Simulation summary

We ran SevenNet-0 (machine-learned potential) on Y3AlO6 (R3) and found that its heat of formation is -3.35 eV per atom. We ran PBEsol on gamma-pentatantalum trisilicide and found that its unit cell dimension a is 7.463 Å and its c-axis length is 5.220 Å. In the lab, Ta5Si3 (P63/mcm) shows a = 7.474 Å. We ran r2SCAN+D3(BJ) on a sheet of gamma-gallium selenide (R3m) (2 layers) and found that its computed electronic band gap is 1.97 eV. When GaSe (R3m) is measured, the band gap is 2.3 eV (film, doped, 3 layers, 77 K, Scanning tunnelling spectroscopy). We ran PBE+D3(BJ) on a sheet of BiSbS3 (C2/m) (1 layer) and found that its mean distance to the closest neighbouring atom is 2.561 Å, its thickness t measured between outermost atomic centres is 6.739 Å, its unit cell dimension a is 3.836 Å and its unit-cell edge length b is 14.14 Å. We ran PBE on nitrogen incorporated on the oxygen sublattice (NO) (site 2 of 7) in ScInSiGeO7 (P1) (1 in 21) and found that its total spin moment per cell is 1 μB and its maximum spin magnetic moment on a single atom is 0.568 μB. We ran SCAN on YRu2Si2 (I4/mmm) and found that its density of states N(E) averaged over approximately EF ± 0.4 eV is 0.472 states/eV per atom. We ran LDA on a (100)-oriented TiPdSi2 surface (Pmn2_1) (7.8 Å film) and found that its electron work function is 4.78 eV. We ran PBEsol on Fe3Ni (Cmmm) and found that its volume per atom is 11.0 Å^3/atom. When a (11-20)-oriented ordered InAs0.5P0.5 surface (P3m1) (6.3 Å film) is calculated with BLYP, the electron affinity is 3.92 eV. We ran PBEsol on the (11-20) surface of ZrVC2 (R-3m) (4.7 Å film) and found that its density of states N(E) averaged over approximately EF ± 0.2 eV is 0.523 states/eV per atom. When a (010)-oriented MgSn2O3 surface (P2_1/m) (4.0 Å film) is calculated with PBE, the surface energy σ is 0.25 J/m². When Ga substituting for Mg in CdMgO2 (P3m1) (1 in 9) is calculated with PBE, the unit cell dimension a is 3.429 Å, the c-axis length is 5.727 Å, the average distance from the dopant site to its 4 nearest neighbors is 1.929 Å and the ΔV_atom/V_atom is 0.253 %.